- AgGaHg2Se4 in I-42m, neutral mercury vacancy, cell size N_atoms = 32: GGA-PBEsol calculated HOMO-LUMO gap 0.000 eV
- MoV3(110) surface in Cmcm, 14.6 Å thick film: GGA-PBEsol work function φ 4.1 eV
- PdTa(110) surface in P4/mmm, 5.9 Å thick film: r²SCAN surface energy per unit area 2.4 J/m²
- ordered W0.5Mo0.5S0.25Te1.75 in P3m1: PBEsol+DMFT maximum dynamically screened moment of a d shell in the paramagnetic state 0.000 μ_B, max. instantaneous d moment 1.778 μ_B
- ordered In0.4Al0.6P0.2As0.8 in P1, tellurium-on-phosphorus substitution, 1/4 substitution: r²SCAN lattice constant a 4.127 Å, lattice constant b 5.821 Å, c-axis lattice parameter 10.95 Å, avg. dopant–NN distance (4 neighbors) 2.765 Å, relative change in volume per atom 1.986 %
- ScPtAg in P4/nmm: GGA-PBEsol cell volume per atom 17 Å^3/atom
- BiIrSc in F-43m, neutral argon at an interstitial site, pure-element reservoirs, 24-atom supercell: TPSS (remark: doubtful: it includes the strain energy of another functional's geometry) formation energy 4.1 eV
- Ir2NiO6 in P42/mnm: GGA-PBEsol density of states within about 0.4 eV of the Fermi energy 0.573 states/eV per atom, spin polarization near the Fermi level 17.43 %, Voigt–Reuss–Hill shear modulus 89.39 GPa, polycrystalline Young's modulus (Hill) 239.6 GPa, C11 287.7 GPa, C12 236.8 GPa
- GaNiSn in F-43m, germanium-on-gallium substitution, 1/8 substitution: LDA (remark: doubtful: it includes the strain energy of another functional's geometry) energy of substitution 0.4 eV
- H6K2O6Pb in R-3, indium-on-lead substitution, 1/4 substitution: HSE calculated max. energy gap near EF 3.214 eV, calculated HOMO-LUMO gap 0.364 eV, net magnetic moment of the simulation cell (spin only) 1 μ_B, largest atomic spin magnetic moment 0.137 μ_B
- barium iridate in C2/c: GGA-PBEsol formation enthalpy -1.7 eV atom⁻¹
- Ga2ScZn2(100) surface in I4/mmm, 5.9 Å thick film: WC (remark: doubtful: it includes the strain energy of another functional's geometry) surface energy per unit area 1.4 J/m²
- Mg2Y6C in C2/m, (001) surface, 22.7 Å film: LDA work function φ 3.7 eV
- InPd6Sn7 in Cm: PET-OMAD-S (machine-learned potential) Voigt–Reuss–Hill shear modulus 27.84 GPa, polycrystalline Young's modulus (Hill) 76.40 GPa, maximum zone-centre phonon frequency ω_max of the modelled cell 212.3 cm-1, ΔH_mix relative to Pd3In4 (C2/m) and Pd3Sn4 (C2/m) -9.152 meV/atom, Voigt-Reuss-Hill Poisson ratio ν_VRH 0.372, polycrystalline longitudinal elastic wave velocity vl 3.876 km/s
- chalcopyrite zinc germanium phosphide in I-42d, beryllium-on-germanium substitution, 1/10 substitution: rVV10 calculated max. energy gap near EF 1.173 eV, calculated HOMO-LUMO gap 0.000 eV; vs measured: undoped ZnGeP2 (chalcopyrite, I-42d): band gap = 2.2 eV (298 K)
- 211 MAX phase AlCTa2, iron-on-aluminum substitution, 1/8 substitution: MS1 density of states within about 0.4 eV of the Fermi energy 0.340 states/eV per atom, spin polarization near the Fermi level -0.94 %, largest atomic spin magnetic moment 2.844 μ_B
- phi-AgIn2 in I4/mcm, titanium-on-indium substitution, 1/16 substitution: rev-vdW-DF2 density of states within about 0.4 eV of the Fermi energy 0.504 states/eV per atom, spin polarization near the Fermi level 8.69 %, net magnetic moment of the simulation cell (spin only) 0.973 μ_B, largest atomic spin magnetic moment 0.808 μ_B
- Sc2AgGa in P4/mmm: PET-OMAD-S (machine-learned potential) K0 82 GPa
- Au2CoCuSn4 in P3m1: r²SCAN density of states within about 0.2 eV of the Fermi energy 0.406 states/eV per atom
- Br2Cl4Cs2Hf in C2/m: GGA-PBEsol cell volume per atom 32 Å^3/atom
- S4Ti5 in I4/m, nitrogen-on-sulfur substitution, 1/12 substitution: SOGGA (remark: doubtful: it includes the strain energy of another functional's geometry) energy of substitution 1.0 eV
- hcp tin(11-20) surface, 6.7 Å thick film: vdW-DF2 (remark: doubtful) density of states within about 0.2 eV of the Fermi energy 0.391 states/eV per atom
- La438 in I4/mmm, silver-on-nickel substitution (site 1 of 2), 1/6 substitution: r²SCAN largest atomic spin magnetic moment 0.833 μ_B
- diniobium carbide in Pnma, lead-on-niobium substitution (site 2 of 2), 1/16 substitution: vdW-DF3-opt1 (remark: doubtful: it includes the strain energy of another functional's geometry) energy of substitution 4.1 eV
- Ag3S8Ti3 in R-3m, neutral titanium-on-silver antisite defect (4-fold site), cell size N_atoms = 28: r2SCAN+D3(BJ)-ATM density of states within about 0.4 eV of the Fermi energy 0.438 states/eV per atom
- AlCuSTe(010) surface in Cc, 11.9 Å thick film: N12 CBM depth below vacuum 3.7 eV
- ordered Ta0.6Nb0.4C in Immm: r²SCAN density of states within about 0.2 eV of the Fermi energy 0.319 states/eV per atom
- Ca2Zr3O8 in C2/m: r²SCAN lattice constant a 11.33 Å, lattice constant b 6.522 Å, c-axis lattice parameter 5.428 Å, mass density 4.281 g/cc, average nearest-neighbor distance ⟨dNN⟩ 2.121 Å, β angle of the conventional unit cell 111.2 degrees
- ferrous sulfate(100) surface in Pmn21, 8.9 Å thick film: HSE (remark: not the ground state) magnetic moment 0.7 Bohr magnetons per atom
- Li9NS3 in Pm-3m: DD-r2SCANH calculated max. energy gap near EF 4.438 eV, calculated HOMO-LUMO gap 4.438 eV
- Br2Cl4Rb2Zr(010) surface in C2/m, 7.2 Å thick film: HSEsol calculated band gap 4.6 eV; vs measured: bulk Br2Cl4Rb2Zr (alloy, Fm-3m): optical gap = 3.78 eV (optical band gap)
- CuGePSe in R3m: GGA-PBEsol density of states within about 0.4 eV of the Fermi energy 0.214 states/eV per atom